Simulation summary

Crystal  Space group  System  Theory  Remark  Top optical phonon [cm-1]  observed
CoNiTe$_2$  P$\bar{3}$m1  at 10 GPa  CHGNet 0.3.0 (machine-learned potential)  without LO-TO splitting  234  -
CdSiP2  I-42d  on the lattice of CdSiAs2  PET-OMAD-S+D3(BJ) (machine-learned potential)  without LO-TO splitting  409  -
NaZnHCl2  Pmmm, No. 47  -  SevenNet-0 (machine-learned potential)  without LO-TO splitting  1797  -
AgCu3O2  R-3m  -  DFT-PBEsol  without LO-TO splitting  620  -
Cd$_2$SSe  P$\bar{4}$m2  +3% (001) biaxial strain, out-of-plane dimension fixed  vdW-DF-cx  without LO-TO splitting  226  -
hexagonal niobium diboride  -  -  PET-OMat-S (machine-learned potential)  without LO-TO splitting  767  -
ScAlN$_2$  R$\bar{3}$m  -  DFT-PBEsol  without LO-TO splitting  680  -
Mg$_4$STe$_3$  P$\bar{4}$m2  +1.5% (001) biaxial strain, out-of-plane dimension fixed  DFT-PBE  without LO-TO splitting  295  -
wurtzite ZnS  P63mc  started as wurtzite  DFT-PBE  without LO-TO splitting  322  ZnS (F-43m): highest zone-centre phonon = 277 cm⁻¹ (Raman scattering at room temperature)
B2 MgAu  Pm$\bar{3}$m  (111) biaxial strain, ε = +3%  EAM (force field)  without LO-TO splitting  268  -
Sn2Si3Ge5  I-4m2  -  SevenNet-l3i5 (machine-learned potential)  without LO-TO splitting  335  -
HfZr$_5$N$_6$  Pmmm  -  PET-OMat-S (machine-learned potential)  without LO-TO splitting  498  -